HfTi₃O₈ (Pmmm) | MACE-MPA-0 (machine-learned potential) | V/N 11.2 Å^3/atom
TaW₄CN₄ (P6̄m2), biaxially strained by +3% in the (0001) plane | LDA (VWN) (remark: doubtful: the k-mesh, or the interpolation on it, may be too coarse) | near-Fermi-level density of states (DOS, window half-width ≈ 0.2 eV) 0.418 states/eV per atom
Zr₂CN (C2/m) | PBE | V/N 12.6 Å^3/atom
wurtzite silicon carbide | r2SCAN | direction-averaged hole mass mh (harmonic mean) 0.695 m0 [measured: SiC (phase not stated): hole mass = 1 m_e (mean value)]
laitakarite (Bi4Se3) (R-3m) | optB88-vdW | V/N 32.1 Å^3/atom [measured: volume = 30.08 Å³/atom (diffraction)]
Ta₃NbC₃Si (Immm) | r2SCAN | calculated Eg 0.00 eV
Ba₂SrSi₆N₂O₁₂ (P3) | MACE-MPA-0 (machine-learned potential) | V/N 14.0 Å^3/atom
Cd₂HgSe₃ (P3m1) | PET-OMat-S+D3(BJ) (machine-learned potential) | V/N 29.0 Å^3/atom
copper tungsten sulfide, 2D sheet, in-plane uniaxial ε = +2%, ⊥ shortest lattice translation | PBEsol | calculated lowest direct band-gap energy E_dir 1.928 eV
h-boron nitride (P6₃/mmc), biaxially strained by -2% in the (0001) plane | rev-vdW-DF2 | lattice strain Δd/d0 of the (0001) planes -0.330 %
InGaSb₂ (P3m1) | PBE | lowest zone-centre optic mode frequency (negative when imaginary) 31.73 cm-1
SnGeSSe, 2D sheet, uniaxial strain εxx = +1%, x ∥ shortest lattice vector | PET-OMat-S (machine-learned potential) | E(ε) − E(0) 0.261 meV per atom | uniaxial stress (tension positive) 0.377 N/m
Si2CGe (P-4m2) | PBE | DOS at EF 0.134 states/eV per atom
fct CoPt, P = 1.5 GPa | MEAM (force field) | V/N 13.4 Å^3/atom [measured: CoPt (P4/mmm) at ambient pressure: volume = 13.34 Å³/atom (diffraction)]
molybdenum trioxide, 2D sheet, in-plane εxx = εyy = +0.5% | PET-MAD-S 1.6 (machine-learned potential) | E(ε) − E(0) 0.414 meV per atom | mean normal membrane stress (tension positive) 0.731 N/m
S (Pm-3m), +0.5% uniaxial strain along [111] | vdW-DF-C09 (remark: doubtful: the k-mesh, or the interpolation on it, may be too coarse) | V/N 16.9 Å^3/atom [measured: unstrained S (Fddd): volume = 25.32 Å³/atom (diffraction)]
K2BiNbO6 (Pmm2) | LDA | near-Fermi-level density of states (DOS, window half-width ≈ 0.2 eV) 0.234 states/eV per atom
MnFeNi₆ (P4/mmm) | PBE | enthalpy of formation -0.12 eV/atom
calcium titanate (P4mm) | PBEsol (remark: doubtful) | V/N 11.6 Å^3/atom [measured: CaTiO3 (Pnma): volume = 11.18 Å³/atom (diffraction)]
Ga₃Al₅As₈ (P3m1), P3m1 ordering, 12% unlike pairs | r2SCAN | enthalpy of formation -0.56 eV/atom
rutile-type ZrO2 (P42/mnm) | PBE0@PBE | calculated lowest direct band-gap energy E_dir 6.293 eV [measured: ZrO2 (monoclinic, P21/c): smallest direct gap = 5.3 eV (electron energy loss spectroscopy)]
Cs₂CuAlI₆ (Fm3̄m) | LDA | calculated Eg 0.00 eV
GaBSb₂ (P4̄m2) | r2SCAN | lowest zone-centre optic mode frequency (negative when imaginary) 78.45 cm-1
hcp hafnium (P6₃/mmc) | optB88-vdW | near-Fermi-level density of states (DOS, window half-width ≈ 0.2 eV) 0.817 states/eV per atom
HfZrTi₂O₈ (C222), biaxially strained by +1% in the (100) plane | vdW-DF | V/N 13.5 Å^3/atom
BC2N (P2221) | PBE | low-frequency dielectric constant 6.7
B2 ZrRu (Pm-3m) | PBE | V/N 17.6 Å^3/atom [measured: volume = 17.21 Å³/atom (diffraction)]
Mg₃STe₂ (P3m1) | PBE | calculated lowest direct band-gap energy E_dir 1.715 eV
Li₈NiSb₃ (P6₃/mcm) | PBE | magnetization M 0.00 Bohr magnetons per atom
GaGe₂BiSe₅ (P3m1) | PBEsol | calculated Eg 0.00 eV
gallium nitride (P6₃/mmc) | LDA | V/N 9.5 Å^3/atom [measured: GaN (P63mc): volume = 11.52 Å³/atom (diffraction)]
ZrSnSe₄, 2D sheet, in-plane uniaxial ε = +0.5%, ⊥ shortest lattice translation | PBEsol | E_vac − EF 5.83 eV